DFT results

* Ta3SbN4O4 in #8: WC (remark: doubtful: it includes the strain energy of another functional's geometry) formation enthalpy -1.55 eV atom⁻¹
* Ir3Ge7-type Mo3Sb7: SevenNet-0 (machine-learned potential) formation enthalpy -0.08 eV atom⁻¹
* ZB GaAs: PBE+D3(BJ) formation enthalpy -0.32 eV atom⁻¹ [experiment: formation enthalpy -17 kcal/mol (298 K)]
* NbMo3S4Se4 in #6: PBE+D3(BJ) formation enthalpy -0.88 eV atom⁻¹
* Ag4Sn in #68: PBEsol formation enthalpy 0.13 eV atom⁻¹
* InBP2 in #156: PBEsol formation enthalpy 0.15 eV atom⁻¹
* Ag4OS in #215: PBEsol formation enthalpy -0.02 eV atom⁻¹
* Cd3S2Te in #156: r²SCAN formation enthalpy -0.69 eV atom⁻¹
* ScGaAl2O6 in #8: r²SCAN (remark: doubtful: it includes the strain energy of another functional's geometry) formation enthalpy -3.01 eV atom⁻¹
* NbZr5N6 in #12: PBE formation enthalpy -1.64 eV atom⁻¹
* InI in P63/mmc: SCAN formation enthalpy -0.52 eV atom⁻¹ [experiment: InI (orthorhombic, Cmcm): formation enthalpy -116 kJ/mol, or -0.601 eV/atom]
* VReS2Se2 in #187: LDA (remark: doubtful) formation enthalpy -0.61 eV atom⁻¹
* Li2ClI in R-3m: PBE formation enthalpy -1.52 eV atom⁻¹
* ScAl2As3 in P-6m2: MACE-MPA-0 (machine-learned potential) formation enthalpy -0.55 eV atom⁻¹
* Ba2YbSbO6 in #225: MACE-MPA-0+D3(BJ) (machine-learned potential) formation enthalpy -2.66 eV atom⁻¹
* B2 CaCd in Pm-3m: PBE formation enthalpy -0.36 eV atom⁻¹
* TiWCN in #160: MACE-MPA-0 (machine-learned potential) formation enthalpy -0.77 eV atom⁻¹
* ZrAlC2 in #123: PBE formation enthalpy -0.02 eV atom⁻¹
* Al2InGaSe6 in #146: PBE formation enthalpy -0.59 eV atom⁻¹
* Au2Cl3 in #167: PBEsol (remark: doubtful: it includes the strain energy of another functional's geometry) formation enthalpy -0.02 eV atom⁻¹
* CaH2 in Fm-3m: PBE formation enthalpy -0.54 eV atom⁻¹ [experiment: CaH2 (Pnma): formation enthalpy -181.5 kJ/mol, or -0.627 eV/atom (single crystal, 298 K)]
* Mo6AlGa in #200: PET-MAD-S 1.6 (machine-learned potential) formation enthalpy -0.22 eV atom⁻¹
* GaSb in Pm-3m: PBEsol formation enthalpy 0.10 eV atom⁻¹ [experiment: GaSb (F-43m): formation enthalpy -41.9 kJ/mol]
* Cd2Zn3O5 in #160: SevenNet-0 (machine-learned potential) formation enthalpy -1.25 eV atom⁻¹
* rock-salt LuTe in Fm-3m: PBEsol formation enthalpy -1.10 eV atom⁻¹
* BaSrHf2O6 in #123: PBE formation enthalpy -3.38 eV atom⁻¹
* Cd2PCl in #166: AM05 formation enthalpy -0.34 eV atom⁻¹
* CuMn2SbSe4 in #8: MACE-MPA-0+D3(BJ) (machine-learned potential) formation enthalpy -0.28 eV atom⁻¹
* HgZnGaAs2 in #10: PBE formation enthalpy 0.10 eV atom⁻¹
* Li2Bi in #227: PBE formation enthalpy -0.20 eV atom⁻¹
* Au3In2 in P-3m1: revPBE (remark: doubtful: it includes the strain energy of another functional's geometry) formation enthalpy -0.18 eV atom⁻¹
* TlPbBr3 in #221: revPBE+D3(BJ) formation enthalpy -1.08 eV atom⁻¹